Computed values

formula	symmetry	system	theory	remark	result	experimental value
AlAuRb2F6	Fm-3m, #225	-	PBEsol	-	density ρ 5.383 g/cc; ⟨d_NN⟩ 2.132 angstrom; cell length a 8.563 angstrom; average Au-site bond length (6 nearest neighbors) 2.455 angstrom	-
RuNb	P63/mmc, #194	-	PBEsol	-	density ρ 9.328 g/cc; ⟨d_NN⟩ 2.597 angstrom; cell length a 3.840 angstrom; c-axis length 5.407 angstrom; average Ru-site bond length (8 nearest neighbors) 2.623 angstrom	-
Al3TiO6	R3, #146	-	PBEsol	-	density ρ 4.117 g/cc; ⟨d_NN⟩ 1.880 angstrom; cell length a 4.874 angstrom; c-axis length 13.22 angstrom; average Ti-site bond length (3 nearest neighbors) 1.979 angstrom	-
BaPbHf2O6	Cm	-	r2SCAN	-	density ρ 9.258 g/cc; ⟨d_NN⟩ 2.168 angstrom; cell length a 5.901 angstrom; lattice constant b 5.852 angstrom; c-axis length 8.284 angstrom; conventional-cell β 90.00 °	-
HfTa2W4N7	C2/m	-	PBE	-	density ρ 14.90 g/cc; ⟨d_NN⟩ 2.153 angstrom; cell length a 10.33 angstrom; lattice constant b 2.967 angstrom; c-axis length 10.13 angstrom; conventional-cell β 99.55 °	-
ZrS2 (zirconium disulfide)	P42/nmc, #137	-	LDA	-	density ρ 4.386 g/cc; ⟨d_NN⟩ 2.524 angstrom; cell length a 4.340 angstrom; c-axis length 6.246 angstrom; average S-site bond length (2 nearest neighbors) 2.524 angstrom	ZrS2 (hexagonal, P-3m1): density = 3.87 g/cm³
NbGaLu4O10	Cc, #9	-	PBE	-	density ρ 7.135 g/cc; ⟨d_NN⟩ 1.963 angstrom; cell length a 14.89 angstrom; lattice constant b 6.954 angstrom; c-axis length 10.76 angstrom; conventional-cell β 121.3 °	-
CuCoNb	Imma, #74	-	r2SCAN	doubtful: the cells may be in different spin or electronic states, so their differences needn't come from the stated change	density ρ 8.941 g/cc; ⟨d_NN⟩ 2.528 angstrom; cell length a 4.768 angstrom; lattice constant b 4.798 angstrom; c-axis length 6.995 angstrom; average Nb-site bond length (16 nearest neighbors) 2.868 angstrom	-
Sc2BiAlO6	R3	-	PBEsol	-	density ρ 5.916 g/cc; ⟨d_NN⟩ 2.005 angstrom; cell length a 5.347 angstrom; c-axis length 14.35 angstrom; average Bi-site bond length (6 nearest neighbors) 2.411 angstrom	-
Ba2PbO4	Pbam	-	r2SCAN	-	density ρ 7.231 g/cc; ⟨d_NN⟩ 2.338 angstrom; cell length a 6.534 angstrom; lattice constant b 10.64 angstrom; c-axis length 3.606 angstrom; average Ba-site bond length (7 nearest neighbors) 2.748 angstrom	Ba2PbO4 (tetragonal, I4/mmm): density = 7.34 g/cm³
cuprite (cuprous oxide)	-	-	PBEsol	-	density ρ 6.269 g/cc; ⟨d_NN⟩ 1.833 angstrom; cell length a 4.232 angstrom; average Cu-site bond length (2 nearest neighbors) 1.833 angstrom	density = 6 g/cm³ (cubic, 298 K), a = 4.27 Å (cuprite, 299 K)
AlY3N4	I4/mmm, #139	Immm atomic arrangement with 50% mixed pairs	PBEsol	-	density ρ 5.430 g/cc; ⟨d_NN⟩ 2.195 angstrom; cell length a 6.716 angstrom; c-axis length 9.485 angstrom	-
Sc5C3N	P63mc	-	PBEsol	-	density ρ 3.324 g/cc; ⟨d_NN⟩ 2.131 angstrom; cell length a 3.718 angstrom; c-axis length 22.94 angstrom; Sc-site bond distance averaged over the first neighbor shell 2.160 angstrom	-
FeBaCO2	P4/mmm, #123	-	PBE	-	density ρ 6.040 g/cc; ⟨d_NN⟩ 2.145 angstrom; cell length a 4.170 angstrom; c-axis length 3.749 angstrom; average Ba-site bond length (12 nearest neighbors) 2.852 angstrom	-
In2AuCoLi4	R3m, #160	-	PBEsol	-	density ρ 6.907 g/cc; ⟨d_NN⟩ 2.641 angstrom; cell length a 4.426 angstrom; c-axis length 21.82 angstrom; average Au-site bond length (14 nearest neighbors) 2.918 angstrom	-
rock-salt manganese telluride	Fm-3m, #225	-	PBE	not the ground state	density ρ 6.409 g/cc; ⟨d_NN⟩ 2.870 angstrom; cell length a 5.740 angstrom; average Mn-site bond length (6 nearest neighbors) 2.870 angstrom	a = 5.98 Å (diffraction); MnTe (α, NiAs type, P63/mmc): density = 6.14 g/cm³ (from older lattice constants, X-ray lattice constants)